BaBiLi [P4/nmm, #129] | DFT-HSE06 | volume 32.5 Å3/atom
Er2InOSc [P4/mmm, #123] | HSEsol (remark: doubtful) | volume 19.3 Å3/atom
Al2GaN2P [P3m1, #156] | DFT-r2SCAN | volume 13.7 Å3/atom
AuVO3 [R-3] | DFT-PBEsol | volume 11.8 Å3/atom
Zr3S2Se4 [P-3m1] | r²SCAN+D3(BJ) | volume 24.6 Å3/atom
Ge2Si4Ta2W [C222, #21] | PET-MAD-S 1.6 (machine-learned potential) | volume 14.4 Å3/atom
ruthenium tetroxide (RuO4) [C2/c, #15] | DFT (LDA) | volume 13.2 Å3/atom
Al3In5P8 [R3m, #160] | HSEsol+SOC | volume 23.2 Å3/atom
HfSe6TiZr [P312, #149], at 2 GPa | vdW-DF-cx | volume 22.1 Å3/atom
RbLiCdS2 [I-4m2] | DFT-PBEsol | volume 23.5 Å3/atom
NaLi2YP2 [P-3m1] | PBEsol+SOC | volume 17.2 Å3/atom
AsGaInSb [P21/m, #11] | DFT-PBEsol | volume 23.7 Å3/atom
P2ScTi2Zr [I4mm, #107] | DFT-PBEsol | volume 16.0 Å3/atom
LiSnAs [R-3m] | DFT-r2SCAN | volume 22.3 Å3/atom
InLa2MgN [P4/mmm, #123] | r²SCAN+SOC | volume 24.0 Å3/atom
Ru3V2Zn [P4/mmm, #123], -2.4% uniaxial strain along [001] | BEEF-vdW | volume 13.6 Å3/atom
Cu2NiP4PtSr4 [Imm2, #44], -1% biaxial strain in the (001) plane | DFT-HSE06 | volume 20.6 Å3/atom
Ti2CuB2 [P4/mbm] | TPSS | volume 10.6 Å3/atom
P3SbSn2Zn2 [C2, #5] | DFT-HSE06 | volume 24.8 Å3/atom
copper chromium diselenide (CuCrSe2) [R3m, #160], at 15 GPa | HSE12 | volume 16.8 Å3/atom; vs expt.: CuCrSe2 (R3m) at ambient pressure: volume 18.89 Å³/atom (diffraction)
KP3 [I4/mcm, #140] | r²SCAN+D3(BJ)-ATM | volume 29.7 Å3/atom
Al3As2InSb2 [R3m, #160], +3% biaxial strain in the (0001) plane | DFT-HSE06 | volume 28.7 Å3/atom
AlGaZn [F-43m, #216] | r²SCAN+rVV10 | volume 17.4 Å3/atom
FeLa2Ru3 [R-3m, #166] | DFT-r2SCAN (remark: doubtful) | volume 18.6 Å3/atom